With r2SCAN+rVV10+SOC, we obtain for ordered Zr₀.₅Hf₀.₅SeTe [P2/m, no. 10] a volume of 28.4 Å^3/atom.

With r2SCAN+D3(BJ), we obtain for YPd₂Al [P6₃/mmc, no. 194] (+1% (0001) biaxial strain) a volume of 18.6 Å^3/atom.

With PET-MAD-S 1.6 (machine-learned potential), we obtain for HfGa₂F₈ [C2/m, no. 12] a lowest zone-center optical phonon frequency (negative if imaginary) of 49.67 1/cm.

Calculations on Cs₂MgSi [Cmcm, no. 63] with PBEsol yield a theoretical bandgap of 0.32 eV.

With vdW-DF2, we obtain for Nb5CrMn4 [P4/mmm] a magnetic moment of 0.00 Bohr magnetons per atom.

Calculations on VWMn₄ [P3̄m1, no. 164] with MACE-MPA-0 (machine-learned potential) yield a ΔEf of -0.16 eV/atom.

With rVV10, we obtain for ordered SnS₀.₅Se₁.₅ [C2/m, no. 12] (ordered, space group C2/m, 46% unlike pairs) a Γ-point frequency of the computational cell's topmost phonon branch of 328.5 1/cm and a total energy minus that of the Cm configuration in which 50% of pairs are unlike of 0.352 meV per atom.

With RPA@r2SCAN, we obtain for Rh₃Au [Cmmm, no. 65] a ΔEf of 0.15 eV/atom.

With LDA, we obtain for Mg₂Cu [Fm3̄m, no. 225] a ΔEf of 0.18 eV/atom. Experiment gives Mg2Cu (Fddd) a formation enthalpy of -28.65 kJ/mol (calorimetry).

Calculations on double perovskite Sr2AlTaO6 [Fm-3m] (+1.5% biaxial strain in the (110) plane, other dimensions held) with r2SCAN yield a median ħω of optical transitions of 9.471 eV, a strain energy per atom of 6.907 meV per atom and an avg. in-plane stress (+ = tension) of 6.403 GPa.

With LDA, we obtain for D022 VAl₃ [I4/mmm, no. 139] (+2% (110) biaxial strain) a theoretical bandgap of 0.00 eV.

With r2SCAN, we obtain for LiICl₂ [P6₃/mmc, no. 194] (under 0.5 GPa) a hole eff. mass (directional harmonic avg.) of 0.881 m_0 and a median ħω of optical transitions of 6.461 eV.

Calculations on hcp Zn [P63/mmc] with MS2 yield a volume of 14.0 Å^3/atom. Measurements on it find a volume of 15.21 Å³/atom (diffraction).

Calculations on U2Co2Ga [P4/mbm] with LDA yield a ΔEf of -0.22 eV/atom.

Calculations on Ru12AlSi3 [P4/mmm] with r2SCAN yield a ΔEf of 0.05 eV/atom.

With HSE06+D3, we obtain for C₁₆H₈N₂ [P1̄, no. 2] (under 0.5 GPa) a theoretical minimum direct band gap of 2.190 eV.

Calculations on fcc Ar with GLLB-SC yield a theoretical minimum direct band gap of 15.29 eV. Measurements on it find a band gap of 14.15 eV (fcc).

Calculations on Hf3Si2GeN8 [Cm] (at 10 GPa) with HSE06 (remark: doubtful) yield a hole eff. mass (directional harmonic avg.) of 0.801 m_0.

Calculations on Pt₂In₃ [P3̄m1, no. 164] (ε_[0001] = -4.5%, uniaxial) with SCAN yield an electronic DOS in a window of about ±0.2 eV centered on the Fermi energy of 0.199 states/eV per atom.

With rVV10, we obtain for C₄H₉AsO₄S [Pc, no. 7] a volume of 11.2 Å^3/atom.

With rVV10, we obtain for NbPt₄Se₈Te₂ [P3m1, no. 156] a ΔEf of -0.37 eV/atom.

Calculations on SrMoPO2 [P4/mmm] (at 4 GPa) with mBEEF yield an electronic DOS in a window of about ±0.2 eV centered on the Fermi energy of 0.296 states/eV per atom.

With ωB97X, we obtain for C6H10O6 [C2] (at 6 GPa) a theoretical bandgap of 11.21 eV.

Calculations on LaSc3O6 [Imm2] with mBJ (remark: doubtful) yield an average electron effective mass of 6.36 m_0.

With HSE06, we obtain for In₄NAs₃ [Pmm2, no. 25] (constrained to the In₄NP₃ lattice) a theoretical bandgap of 0.00 eV.

With PET-OMat-S (machine-learned potential), we obtain for ZrIrAs [P4/nmm] a relative energy E_rel (reference: F4̄3m ordering) of 361.1 meV per atom.

With HSE06, we obtain for MnSnSe₄ [P2/m, no. 10] (magnetic moments in a 90° spiral) (remark: doubtful) a ΔE vs. the calculation with initially parallel spins of 61.63 meV per Mn atom.

With r2SCAN+D3(BJ), we obtain for C₁₀H₁₀Br₆IN₂P [C2/m, no. 12] a ΔEf of -0.17 eV/atom.

With r2SCAN+rVV10, we obtain for Ti2SnS3Se3 [P3m1] (-0.5% uniaxial strain along [1-100]) an electronic DOS in a window of about ±0.2 eV centered on the Fermi energy of 0.134 states/eV per atom, a strain energy per atom of 0.181 meV per atom and an axial stress under uniaxial loading (tensile positive) of -0.627 GPa.

With r2SCAN, we obtain for Hf₂Si [Pnma, no. 62] an electronic DOS in a window of about ±0.4 eV centered on the Fermi energy of 0.747 states/eV per atom, a shear modulus (VRH average) of 59.55 GPa, a polycrystalline Young's modulus (Hill) of 156.3 GPa, a relative total energy (I4/mcm phase taken as zero) of 166.2 meV per atom, a ν_VRH of 0.312 and a polycrystalline longitudinal elastic wave velocity vl of 4.404 km s⁻¹.

Calculations on GeSiO4 [I41md] (-1.5% biaxial strain in the (001) plane) with PBEsol yield a static dielectric constant ε0 of 12.0.

Calculations on Co2As [I4/mmm] with HSE06 yield a θD from elastic constants of 498.0 K.